Simulation summary

Calculations on simple cubic Bi with PET-OMAD-S (machine-learned potential) yield a volume per atom of 33 Å³/atom. When Bi (R-3m) is measured, the volume is 35.38 Å³/atom (diffraction).

Calculations on SnGeSi4O12 (C2) with rigid-ion Morse (force field) yield a volume per atom of 14 Å³/atom.